## PdNi3GeSi3 (Pm), external pressure of 4 GPa
DFT (PBE) results
maximum first-shell bond length around palladium: 2.783 Å
change in cell volume: -2.454 %

## Dy4Ni13C4 (dysprosium nickel carbide) (Cmmm)
DFT (PBE) results
mean atomic volume: 12.9 A^3/atom

## HfNbO4 (hafnium niobium oxide) (R-3m)
DFT (PBEsol) results
formation energy from the elements: -2.96 eV per atom

## TiO (Fm-3m)
MACE-MPA-0 (machine-learned potential) results
Hill shear modulus: 70.86 GPa
E_Hill: 191.8 GPa
second-order elastic constant C11: 351.2 GPa
second-order elastic constant C12: 150.8 GPa
second-order elastic constant C44: 56.04 GPa
Voigt-Reuss-Hill Poisson ratio ν_VRH: 0.353

## Rb2NaCrF6 (Fm-3m)
PBE+U results
formation energy from the elements: -3.13 eV per atom

## Sn2OH2 (C2/m), (010) biaxial strain, ε = -1.5%
rev-vdW-DF2 results
maximum first-shell bond length around tin: 2.173 Å
perpendicular strain ε⊥ along the (010) normal: 0.348 %

## Nb4VS8 (niobium vanadium sulfide) (P6_3/mmc)
HSEsol results
magnetic moment per atom: 0.15 μ_B/atom

## HgO (mercury oxide) (P3_221)
revPBE+D3(BJ) results
formation energy from the elements: -0.27 eV per atom
experiment: formation enthalpy -90.18 kJ/mol (trigonal, 298.15 K)

## TiSi3C4 (P3m1)
r2SCAN meta-GGA results
remark: doubtful: it includes the strain energy of another functional's geometry
formation energy from the elements: -0.28 eV per atom

## InVO2Se2 (P-6m2)
PBE+D3(BJ) results
unit-cell edge length a: 2.840 Å
lattice constant c: 13.69 Å
ρ_calc: 6.178 g/cc
average nearest-neighbor distance: 2.414 Å

## CuPt-ordered InAlP2 (R3m)
GW (G0W0 from PBE) results
computed minimum direct energy gap: 2.151 eV
experiment: Al0.5In0.5P (alloy, F-43m): smallest direct gap 2.69 eV (film, 5 K)

## Mn-Cr-Co compound MnCr2Co (P3m1)
DFT (PBEsol) results
ρ_calc: 8.461 g/cc
average nearest-neighbor distance: 2.426 Å
unit-cell edge length a: 2.454 Å
lattice constant c: 8.201 Å
average Cr-site bond length (12 nearest neighbors): 2.499 Å